Calculated properties

Task: estimate the TPSS result for HfO2 in #61.
Answer: hole mass (harmonic mean over directions) 1.714 m_e

Task: estimate the LDA result for ScInGaNiO6 in #146.
Answer: density of states within about 0.2 eV of the Fermi level 0.454 states/eV per atom, spin polarisation near the Fermi level 99.95 % and largest spin moment on one atom 0.695 μB

Q: What does optPBE-vdW give for ReRuFeAl in #216?
A: The volume is 14 Å³ per atom.

Q: What does TASK give for Cu2Sb-type MnAlGe?
A: The net magnetic moment is 1.0 μB per atom.
As measured, MnAlGe (P4/nmm) has a saturation moment per atom of 0.567 μB (Cu2Sb type, spontaneous moment).

Task: estimate the EAM (force field) result for CuAl2 in I4/mmm.
Answer: volume 15 Å³ per atom
Experimentally, CuAl2 (I4/mcm) has a volume of 14.96 Å³/atom (diffraction).

Q: What does PET-MAD-S 1.6 (machine-learned potential) give for Ag2ZnSiO4 in #7 (-0.8% (001) biaxial strain)?
A: The energy relative to the unstrained cell is 0.484 meV/atom and the mean in-plane stress, positive in tension is -0.755 GPa.

Task: estimate the vdW-DF result for Ge6Si3C in R3m (+2.4% biaxial strain in the (0001) plane).
Answer: density of states within about 0.2 eV of the Fermi level 0.064 states/eV per atom

Q: What does LAK give for BaIrPtO6 in P312?
A: The largest spin moment on one atom is 1.491 μB.

Task: estimate the HSE06 result for BeAg2VSe4 in I-4.
Answer: net magnetic moment 0.1 μB per atom

Task: estimate the PBEsol result for CeCoGeH in #129 ((110)-plane biaxial strain: -2.4%, cell clamped out of plane) (remark: doubtful: the average over energy may be far from the value at the Fermi level itself, and can even change the other way).
Answer: density of states within about 0.2 eV of the Fermi level 1.071 states/eV per atom

Task: estimate the r2SCAN result for YScTaNbO8 in #3 (uniaxial [100] strain of +3%).
Answer: energy relative to the unstrained cell 6.170 meV/atom and uniaxial stress, positive in tension 5.763 GPa

Q: What does r2SCAN give for Cr2Ru3Sn in #123?
A: The density of states within about 0.2 eV of the Fermi level is 0.825 states/eV per atom, the spin polarisation near the Fermi level is 69.76 % and the largest spin moment on one atom is 2.037 μB.

Q: What does mTASK give for GeH4 in #19?
A: The median energy of the optical transitions is 12.71 eV.

Task: estimate the rev-vdW-DF2 result for WP in #109.
Answer: density of states within about 0.2 eV of the Fermi level 0.541 states/eV per atom and mean Fermi velocity 4.729 10⁵ m/s

Q: What does LAK give for HfFe4Zr in F-43m (remark: doubtful: it includes the strain energy of another functional's geometry)?
A: The formation energy is -0.1 eV per atom.

Q: What does LDA give for WO3 in #167 (remark: doubtful: it includes the strain energy of another functional's geometry)?
A: The formation energy is -2.5 eV per atom.
Experimentally, WO3 (P21/c) has a formation enthalpy of -201.45 kcal/mol, or -2.1839 eV/atom (298 K, yellow form).

Q: What does HSE12s give for YSc3O6 in #148?
A: The volume is 13 Å³ per atom.

Q: What does r2SCAN+D3(BJ) give for C7H8N4Se in #4?
A: The volume is 10 Å³ per atom.

Task: estimate the HSE06 result for Hf2Sn in #139 (+3% (001) biaxial strain).
Answer: mean Fermi velocity 4.290 10⁵ m/s, energy relative to the unstrained cell 26.17 meV/atom and mean in-plane stress, positive in tension 6.253 GPa

Q: What does HSE06 give for Ti2CoZn in P4/mmm?
A: The computed band gap is 0.0 eV.

Q: What does DD-r2SCANH give for Pb2ZnF6 in #139 (lattice fixed to that of Ba2ZnF6)?
A: The onset of strong absorption (10 per μm) is 8.209 eV, the reflectance at 589 nm is 5.837 %, the refractive index at 589 nm is 1.637, the extinction coefficient at 589 nm is 0.000, the refractive index at 193 nm is 1.846 and the extinction coefficient at 193 nm is 0.000.

Q: What does PBEsol give for Fe3Ni in #71?
A: The longest distance from Fe to its first shell of neighbours is 2.884 Å.

Task: estimate the r2SCAN result for post-perovskite MgGeO3 in #63.
Answer: hole mass (harmonic mean over directions) 1.664 m_e

Q: What does HSE06 give for Ba5Bi4 in Cmce?
A: The computed smallest direct gap is 0.864 eV.